orthorhombic InGaS<sub>3</sub> (space group Cmc2<sub>1</sub>) by HSE06+D3(BJ) => calculated band gap 2.81 eV; vs observed: InGaS3 (P61): band gap 2.73 eV (imaging spectroscopic ellipsometry)
LaTlSSe (space group R3m), (11-20) surface, 8.6 Å film by r2SCAN meta-GGA => calculated band gap 2.27 eV
monoclinic Mg<sub>3</sub>HgSe<sub>3</sub>Te (space group Pm) by HSE06 hybrid DFT => calculated band gap 1.80 eV
monoclinic GeSSe (space group P2<sub>1</sub>/c) by r²SCAN+D3(BJ) => calculated band gap 1.99 eV